Computed values

HfVRe (Imma) | PET-MAD-S 1.6 (machine-learned potential) (remark: without LO-TO splitting) | top optical phonon: 299 cm⁻¹
zinc-blende HgSe (F-43m), +2.4% biaxial strain in the (111) plane | DFT (LDA) (remark: without LO-TO splitting) | top optical phonon: 132 cm⁻¹ [experimental value: unstrained HgSe (F-43m): highest zone-centre phonon 132 cm⁻¹ (far-infrared reflectivity)]
LiPdGa₂ (Fm3̄m), +0.8% biaxial strain in the (001) plane | PET-MAD-S 1.6 (machine-learned potential) (remark: without LO-TO splitting) | top optical phonon: 358 cm⁻¹
YNbO₄ (I4̄m2) | DFT-PBEsol (remark: without LO-TO splitting) | top optical phonon: 688 cm⁻¹ [experimental value: YNbO4 (M fergusonite (monoclinic), C2/c): highest zone-centre phonon 815 cm⁻¹ (powder, Raman-active modes only, Raman spectroscopy)]
fluorite-type PtIn₂ | PET-OMAD-S (machine-learned potential) (remark: without LO-TO splitting) | top optical phonon: 137 cm⁻¹
RuNiAl₂ (P4/mmm), -0.8% biaxial strain in the (001) plane | DFT-PBEsol (remark: without LO-TO splitting) | top optical phonon: 387 cm⁻¹
NaNbS₂ (P6₃/mmc) | DFT-PBEsol (remark: without LO-TO splitting) | top optical phonon: 420 cm⁻¹
Pt₂Si₃ (P6₃/mmc), -1.5% biaxial strain in the (0001) plane | DFT-PBE (remark: without LO-TO splitting) | top optical phonon: 348 cm⁻¹
PbI₂, two-dimensional (2D) nanosheet | rSCAN (remark: without LO-TO splitting) | top optical phonon: 120 cm⁻¹
Ti2GeO6 (C2) | DFT-PBE (remark: without LO-TO splitting) | top optical phonon: 932 cm⁻¹
rutile TiO₂, +2% uniaxial strain along [100] | DFT-PBEsol (remark: without LO-TO splitting) | top optical phonon: 787 cm⁻¹ [experimental value: unstrained TiO2 (rutile, P42/mnm): highest zone-centre phonon 826 cm⁻¹ (Raman-active B2g mode)]
TiHf2NbSi4 (Pmmm) | PET-OMat-S (machine-learned potential) (remark: without LO-TO splitting) | top optical phonon: 363 cm⁻¹